r2SCAN+SOC gives the (010) facet of NiPtSi2 (space group Pmc21) (5.8 Å thick layer) (remark: doubtful: it includes the strain energy of another functional's geometry) a surface energy of 2.2 J/m2.
GGA-PBE predicts that the (11-20) surface of ScGaN2 (space group R-3m) (7.7 Å film) has an ionization energy of 3.9 eV.
GGA-PBE gives half-Heusler MnNiSb (space group F-43m) a density of states within about 0.2 eV of the Fermi level of 0.248 states/eV per atom, a mean Fermi velocity of 8.034 10⁵ m/s and a largest spin moment on one atom of 3.592 μB. As measured, it has an ordered moment of 3.79 μB (for Mn, at 15 K, by polarised neutron scattering).
PBE+D3(BJ) predicts that SnTi2ZrTe8 (space group P2/m) has a density of states within about 0.4 eV of the Fermi level of 0.515 states/eV per atom.
GGA-PBE gives Al4Y3LaO12 (space group Im-3m) (remark: doubtful: the cell and its end members may not have kept one structure) an energy of mixing from LaAlO3 and YAlO3 in the Pm-3m structure of 3.128 meV/atom.
HSE03 gives a tin dopant on an arsenic site in HgKAs (space group P63/mmc) (x_Sn = 5.56%) a largest spin moment on one atom of 0.084 μB.
GGA-PBE predicts that the (10-10) facet of ordered Hf0.5Ti0.5N (space group P-3m1) (10.5 Å thick layer) has a density of states within about 0.2 eV of the Fermi level of 0.426 states/eV per atom.
TPSS gives Sn2KBr5 (space group I4/mcm) a computed widest gap near the Fermi level of 2.500 eV and a computed gap between filled and empty levels of 2.500 eV.
rev-vdW-DF2 predicts that ordered Sn0.25Si0.25Ge0.5 (space group P-4m2) has a volume of 26 Å³/atom.
PBE+D3(BJ) predicts that the (010) facet of ordered Mg0.25Cd0.25Zn0.5O (space group Cm) (5.0 Å thick layer) has an ionization energy of 5.6 eV.
LDA gives an atomically thin sheet of 3R-tungsten disulphide (2 ML) (remark: doubtful) an ionization energy of 5.4 eV. Measurements on WS2 (R3m) find an ionisation energy of 5.74 eV (film, 1 layer).
GGA-PBEsol gives neutral indium on the antimony site in AlInNSb (space group P3m1) (36 atoms/cell) a density of states within about 0.4 eV of the Fermi level of 0.227 states/eV per atom.